First-principles data

When rhombohedral vanadium triiodide is calculated with r2SCAN+rVV10//rev-vdW-DF2 (remark: not checked against measurements; open d shells are described poorly without a U), the ΔH_f (from solid V and I₂ gas) is -1.01 eV/atom.
When Ta5N6 (space group P63/mcm) is calculated with PBEsol on r2SCAN geometries, the ΔH_f is -1.31 eV/atom.
When cobalt triphosphide skutterudite is calculated with r2SCAN+rVV10//rev-vdW-DF2 (remark: not checked against measurements), the ΔH_f (from solid Co and black phosphorus) is -0.53 eV/atom.
We ran optB88-vdW//rev-vdW-DF2 in VASP on Cr3Si-type trimolybdenum silicide and found that its ΔH_f is -0.25 eV/atom. As measured, it has a formation enthalpy of -125.2 kJ/mol (single crystal, 298 K).
When Mo3Al8 (space group C2/m) is calculated with rev-vdW-DF2, the ΔH_f is -0.32 eV/atom.
We ran RPBE on r2SCAN geometries on ZrC (space group Fm-3m) and found that its ΔH_f (against diamond) is -0.92 eV/atom.
When RhZn (space group Pm-3m) is calculated with rev-vdW-DF2 (remark: not checked against measurements), the ΔH_f is -0.37 eV/atom.
When WOCl3 (tungsten oxytrichloride) (space group P42/mnm) is calculated with rev-vdW-DF2 (remark: not checked against measurements; has imaginary modes), the ΔH_f (from solid W and O₂ gas and Cl₂ gas) is -1.41 eV/atom.
We ran r2SCAN+rVV10//rev-vdW-DF2 on ZrBr2 (space group R-3) (remark: not checked against measurements; has imaginary modes; open d shells are described poorly without a U) and found that its ΔH_f (from solid Zr and Br₂ gas) is -1.66 eV/atom.
When W2C (tungsten semicarbide) (space group P-31m) is calculated with PBEsol on rescaled r2SCAN geometries, the ΔH_f is -0.07 eV/atom. In the lab, W2C (hexagonal) shows a formation enthalpy of -26.4 kJ/mol, or -0.0912 eV/atom (298 K).
When TaCl5 (space group C2/m) is calculated with rev-vdW-DF2 (remark: not checked against measurements; has imaginary modes), the ΔH_f is -1.52 eV/atom. When it is measured, the formation enthalpy is -858.98 kJ/mol, or -1.4838 eV/atom (single crystal, 298.15 K, reaction calorimetry).
We ran optB88-vdW//rev-vdW-DF2 on L12 Zr3Al and found that its ΔH_f is -0.31 eV/atom.
When Mo2C (dimolybdenum carbide) (space group Pbcn) is calculated with DFT (r2SCAN), the ΔH_f is -0.17 eV/atom. Measurements on it find a formation enthalpy of -52.3 kJ/mol (orthorhombic, 298 K).
When NiO (nickel(II) oxide) (space group R-3m) is calculated with r2SCAN+rVV10//rev-vdW-DF2 (remark: not checked against measurements; open d shells are described poorly without a U), the ΔH_f is -1.25 eV/atom. In experiments on it, the formation enthalpy is -239.7 kJ/mol (powder, 298 K, experimental value from Kubaschewski's thermochemical tables).
We ran PBEsol on r2SCAN geometries on HfN (hafnium mononitride) (space group Fm-3m) and found that its ΔH_f is -1.88 eV/atom. Experiment gives it a formation enthalpy of -369.3 kJ/mol (298 K).
We ran RPBE//rev-vdW-DF2 on β′-MoO3 (space group P21/c) (remark: not checked against measurements) and found that its ΔH_f is -1.78 eV/atom. When MoO3 (molybdite, Pnma) is measured, the formation enthalpy is -745.2 kJ/mol (298 K).
When Ta3B4 (space group Immm) is calculated with r2SCAN+rVV10//rev-vdW-DF2 (remark: not checked against measurements), the ΔH_f is -0.84 eV/atom.
When TiTaN2 (space group I41/amd) (an ordered alloy) is calculated with RPBE on r2SCAN geometries, the ΔH_f is -1.12 eV/atom.
We ran RPBE//rev-vdW-DF2 on RuZn3 (space group I4/mmm) (remark: not checked against measurements) and found that its ΔH_f is -0.12 eV/atom.
When β-Nb2N (space group P-31m) is calculated with rev-vdW-DF2 (remark: not checked against measurements), the ΔH_f is -1.03 eV/atom. As measured, Nb2N (P-31m) has a formation enthalpy of -255.6 kJ/mol, or -0.8832 eV/atom (298.15 K, combustion bomb calorimetry).
We ran r2SCAN+rVV10//rev-vdW-DF2 on Nb3Cl8 (triniobium octachloride) (space group P-3m1) (remark: not checked against measurements; open d shells are described poorly without a U) and found that its ΔH_f is -1.65 eV/atom. As measured, Nb3Cl8 (P-3m1) has a formation enthalpy of -1610 kJ/mol (Nb3Cl8 type).
When WOF4 (tungsten oxide tetrafluoride) (space group I4) is calculated with optB88-vdW//rev-vdW-DF2 (remark: not checked against measurements; has imaginary modes), the ΔH_f (from solid W and O₂ gas and F₂ gas) is -2.77 eV/atom.
When pyrite-type platinum diphosphide is calculated with RPBE//rev-vdW-DF2 (remark: not checked against measurements), the ΔH_f (from solid Pt and black phosphorus) is -0.69 eV/atom.
When Cu3Al (space group Pmmn) is calculated with rev-vdW-DF2, the ΔH_f is -0.19 eV/atom. As measured, Cu3Al (phase not stated) has a formation enthalpy of -16.8 kcal/mol, or -0.182 eV/atom (298 K).
When Cu2O (space group Pn-3m) is calculated with rev-vdW-DF2 (remark: not checked against measurements), the ΔH_f is -0.47 eV/atom. In the lab, it shows a formation enthalpy of -168.6 kJ/mol, or -0.5825 eV/atom (cuprite, 298 K).
We ran optB88-vdW//rev-vdW-DF2 on Rh2Si (space group Pnma) and found that its ΔH_f is -0.64 eV/atom.
We ran r2SCAN+rVV10//rev-vdW-DF2 on TiZn16 (space group Cmcm) (remark: not checked against measurements) and found that its ΔH_f is -0.07 eV/atom.
When TiCl4 (titanium(IV) chloride) (space group P21/c) is calculated with RPBE//rev-vdW-DF2 (remark: not checked against measurements; has imaginary modes), the ΔH_f is -1.59 eV/atom.
We ran RPBE//rev-vdW-DF2 on NbO (space group Pm-3m) (remark: not checked against measurements; has imaginary modes) and found that its ΔH_f is -1.85 eV/atom. When NbO (Pm-3m) is measured, the formation enthalpy is -405.8 kJ/mol (298 K).
When Ru2Si (space group Pnma) is calculated with r2SCAN+rVV10//rev-vdW-DF2, the ΔH_f is -0.41 eV/atom.
When Nb5P3 (space group Pnma) is calculated with rev-vdW-DF2 (remark: not checked against measurements), the ΔH_f (from solid Nb and black phosphorus) is -0.91 eV/atom.
When fluorite-type vanadium dihydride is calculated with r2SCAN+rVV10//rev-vdW-DF2 (remark: not checked against measurements), the ΔH_f is -0.26 eV/atom.